DFT results

When MgRh2Sn (Fm-3m) is calculated with PBE, the average volume per atom is 16.0 Å3/atom.

When Ti3C2Ge (P63/mmc) (at 1.5 GPa) is calculated with PBEsol, the average volume per atom is 11.9 Å3/atom.

When tetragonal ordered Cd0.25Zn0.75S0.5Te0.5 (P-4m2) (+1.6% biaxial strain in the (001) plane) is calculated with CHGNet 0.3.0 (machine-learned potential) (remark: doubtful: it relaxed to a cell whose proportions differ from the given one's by over 8%), the average volume per atom is 26.4 Å3/atom.

When Ba2OsAlO6 (Fm-3m) is calculated with PBEsol (remark: not the ground state), the average volume per atom is 12.2 Å3/atom.

We ran PBE on HfTiS4 (P-4m2) and found that its average volume per atom is 19.5 Å3/atom.

We ran PET-MAD-S 1.6 (machine-learned potential) on monoclinic ordered Ge0.5Si0.5O2 (P2_1) (+2% biaxial strain in the (001) plane) and found that its average volume per atom is 15.1 Å3/atom.

We ran PET-OMat-S (machine-learned potential) on Sb (Pm-3m) and found that its average volume per atom is 29.6 Å3/atom. Experiment gives it a volume of 31.55 Å³/atom (diffraction).

When W4SSe7 (Pm) (-0.5% biaxial strain in the (001) plane) is calculated with GFN1-xTB (tight binding), the average volume per atom is 18.4 Å3/atom.

We ran PBEsol on orthorhombic Si3N2O3 (Cmc2_1) and found that its average volume per atom is 9.1 Å3/atom.

When HfTiSe4 (Pmmn) (at 5 GPa) is calculated with PBE, the average volume per atom is 22.6 Å3/atom.

We ran PET-MAD-S 1.6+D3(BJ) (machine-learned potential) on rhombohedral PbMg3S4 (R3m) and found that its average volume per atom is 24.9 Å3/atom.

We ran PET-OMat-S (machine-learned potential) on tetragonal Pd5TlAs (P4/mmm) (-1% uniaxial strain along [100]) and found that its average volume per atom is 16.9 Å3/atom.